Computed values

We ran PET-OMat-S (machine-learned potential) on Te₄Ti₃ (No. 148) (+2% isotropic strain within the (0001) plane) and found that its strain-induced change in total energy is 3.019 meV atom⁻¹ and its direction-averaged in-plane stress σ_ip (positive for tension) is 0.801 GPa.
When Al₂AsGaIn₃N₅ (No. 8) is calculated with PBEsol, the electronic density of states near the Fermi level (within about 0.4 eV) is 0.091 states/eV per atom.
We ran rVV10 on C2H8IN (C2/m) (remark: doubtful) and found that its directional harmonic mean hole mass ⟨1/m_h*⟩⁻¹ is 1.687 m₀.
When CoCuTi₂ (No. 139) is calculated with PBEsol, the electronic density of states near the Fermi level (within about 0.2 eV) is 1.072 states/eV per atom, the spin polarisation near the Fermi level is 1.24 %, the isotropic shear modulus μ (Hill approximation) is 49.57 GPa, the Hill-averaged Young's modulus is 134.2 GPa, the elastic tensor component C11 is 203.7 GPa and the elastic tensor component C12 is 116.7 GPa.
We ran PBEsol+DMFT on RuW₂ (No. 164) (in the V₂Ru lattice) and found that its largest lasting magnetic moment of any d shell in the paramagnetic regime is 0.121 Bohr magnetons, its largest equal-time local magnetic moment of any d shell is 1.503 Bohr magnetons and its quasiparticle mass enhancement is 1.065.
We ran r2SCAN on ScTaPt4Ga2 (P-6m2) (at 3 GPa) and found that its electronic density of states near the Fermi level (within about 0.2 eV) is 0.414 states/eV per atom.
We ran PBEsol on Mn₃RhTi₄ (No. 123) (under uniaxial strain of -4.5% in the [110] direction) and found that its electronic density of states near the Fermi level (within about 0.2 eV) is 0.821 states/eV per atom, its strain-induced change in total energy is 16.40 meV atom⁻¹ and its uniaxial stress (+ tensile, − compressive) is -8.964 GPa.
We ran HSE06 on Co₂Cu₃Fe₃ (No. 6) and found that its magnetization M is 1.60 μ_B/atom.
We ran PET-OMat-S (machine-learned potential) on IrRu₅ (No. 65) and found that its incompressibility is 303 GPa.
When AuV₈ (No. 139) is calculated with PBEsol+DMFT, the largest lasting magnetic moment of any d shell in the paramagnetic regime is 0.237 Bohr magnetons, the largest equal-time local magnetic moment of any d shell is 1.924 Bohr magnetons and the quasiparticle mass enhancement is 1.311.
When AlGa₃I₄S₄ (No. 8) is calculated with rVV10, the effective mass of electrons is 0.28 m₀.
We ran PBEsol on KSc2NbO6 (R3) and found that its median of the optical transition energies is 7.382 eV.
When Ti2Cu3 (Cmcm) is calculated with EAM (force field) (remark: doubtful: it relaxed to a cell whose proportions differ from the given one's by over 8%), the mean atomic volume is 14.2 A^3/atom. When Ti2Cu3 (I4/mmm) is measured, the volume is 13.77 Å³/atom (diffraction).
We ran r²SCAN+rVV10 on AlBNP (No. 156) and found that its mean atomic volume is 10.7 A^3/atom.
When AsLiSSe (No. 8) (-1% isotropic strain within the (100) plane) is calculated with HSE06, the mean atomic volume is 20.0 A^3/atom.
When Sr2UNiO6 (Fm-3m) is calculated with r2SCAN, the maximum site-projected spin moment is 1.591 Bohr magnetons.
When NbNi₇ (No. 187) is calculated with GAM, the formation enthalpy is -0.06 eV per atom.
We ran LDA on hexagonal La2O2S (P-3m1) (-2% uniaxial strain along [1-100]) and found that its theoretical bandgap energy is 2.76 eV.
We ran PBEsol on AlB₄N₃P₂ (No. 160) and found that its formation enthalpy is -0.59 eV per atom.
When Cl₄F₂K₂S (No. 139) (in the K₂SeF₂Cl₄ lattice) is calculated with PBEsol, the effective mass of electrons is 0.82 m₀.
When Bi₂Se₆Sr₃ (No. 166) (under uniaxial strain of -2.4% in the [11̄00] direction) is calculated with HSE06+D3(BJ), the theoretical bandgap energy is 1.33 eV.
We ran r2SCAN on Cd₆MgS₇ (No. 160) (+0.75% isotropic strain within the (0001) plane) and found that its theoretical bandgap energy is 1.75 eV.
We ran HSE06 on FrKNaSb (No. 164) and found that its theoretical direct band gap is 0.693 eV, its isotropic shear modulus μ (Hill approximation) is 6.23 GPa, its Hill-averaged Young's modulus is 14.96 GPa, its elastic tensor component C11 is 27.12 GPa, its elastic tensor component C12 is 7.74 GPa and its elastic tensor component C13 is 5.61 GPa.
When Ag₅ClSe₂ (No. 12) is calculated with PBEsol (remark: doubtful: it relaxed to a cell whose proportions differ from the given one's by over 8%), the mean atomic volume is 20.1 A^3/atom.
When BeHgPbSe₃ (No. 8) is calculated with MACE-MPA-0 (machine-learned potential), the formation enthalpy is -0.38 eV per atom.
We ran r2SCAN on CsRbNaYCl6 (F-43m) and found that its mean atomic volume is 30.4 A^3/atom.
We ran PBEsol on Fe₃Pt₄Si (No. 139) and found that its mean atomic volume is 13.5 A^3/atom.
We ran r2SCAN on BNi₂Rh₄Ti₂ (No. 139) (uniaxial strain ∥ [110]: +2%, transverse dimensions constant) and found that its mean NN distance is 2.145 Å, its shortest Ti nearest-neighbour distance is 2.692 Å and its maximum first-shell bond length around titanium is 2.803 Å.
When HfPt₂Se₄Te₂ (No. 8) is calculated with r²SCAN+D3(BJ), the formation enthalpy is -0.71 eV per atom.
When RbCdCl3 (Pm-3m) (on the lattice of RbMnCl3) is calculated with HSE06, the theoretical bandgap energy is 3.40 eV.
When MgGa2O4 (Pnma) is calculated with LMBJ, the theoretical bandgap energy is 5.31 eV.
When MgSeTeZn (No. 25) is calculated with PBEsol, the incompressibility is 49 GPa.